Crystal & Space group & Theory & V/N [A^3/atom] & experiment \\
\hline
3C-SiC & F-43m & Tersoff (force field) & 10.4 & volume = 10.35 Å³/atom (diffraction) \\